Simulation summary

Formula	Space group	Case	observed	Theory	Remark	Result
ordered Si0.1Ge0.9	R3m	-	-	SevenNet-0 (machine-learned potential)	-	lowest optical phonon at the zone centre (negative if imaginary) 33.11 cm⁻¹
NbFeSb	F-43m	-	-	PBEsol+U	-	calculated smallest direct gap 1.276 eV
Ga4PAs2Sb	Pm	-	-	PET-OMat-S (machine-learned potential)	-	volume 25 Å³/atom
Mo3ReS4Se4	P3m1	-	-	PBE+D3(BJ)	-	density of states within about 0.4 eV of the Fermi level 0.266 states/eV per atom
chromium antimonide	P63/mmc	at 10 GPa	CrSb (P63/mmc) at ambient pressure: ordered moment 2.48 μB (single crystal, for Cr, 1.5 K, single-crystal neutron diffraction)	r2SCAN	-	density of states within about 0.2 eV of the Fermi level 0.428 states/eV per atom; mean Fermi velocity 5.643 10⁵ m/s; spin polarisation near the Fermi level 29.59 %; largest spin moment on one atom 2.814 μB
ordered PbS0.25Se0.75	I4/mmm	-	-	PET-MAD-S 1.6 (machine-learned potential)	-	highest zone-centre vibration of the computed cell 188.6 cm⁻¹; energy relative to the P4/mmm order 0.360 meV/atom
Cd3SeTe2	Imm2	-	-	PBEsol0	-	calculated smallest direct gap 2.003 eV
Ba2CaWO6	I4/m	-1.5% biaxial strain in the (110) plane	unstrained Ba2CaWO6 (I4/m): volume 14.76 Å³/atom (diffraction)	PET-OMAD-S (machine-learned potential)	-	volume 14 Å³/atom
tungsten dinitride	P63/mmc	-2.4% uniaxial strain parallel to [0001]	-	PW91	-	calculated band gap 1.4 eV
CdI2-type nickel dioxide	-	+0.75% (0001) biaxial strain	-	r2SCAN+rVV10	-	volume 10 Å³/atom
LiAsBr4	C2/m	-	-	PBE+D3(BJ)	-	mean electron mass 0.54 m_e
LaCuPb	P63/mmc	-	-	PBE	doubtful	density of states within about 0.2 eV of the Fermi level 0.291 states/eV per atom
Sc2InN3	P-3m1	-	-	PBEsol	-	hole mass (harmonic mean over directions) 0.394 m_e
B20 manganese monosilicide	-	+3% (111) biaxial strain	unstrained MnSi (P213): volume 11.82 Å³/atom (diffraction)	PET-OMat-S (machine-learned potential)	-	volume 12 Å³/atom
CoCl2	-	sheet, -1.5% uniaxial strain along a shortest lattice vector	-	r2SCAN	-	largest spin moment on one atom 2.627 μB; energy relative to the unstrained cell 1.253 meV/atom; uniaxial stress, positive in tension -0.629 N/m
WMoS2Se2	P-6m2	-1.5% biaxial strain in the (0001) plane	-	PBE+D3(BJ)	-	strain normal to the (0001) plane 0.534 %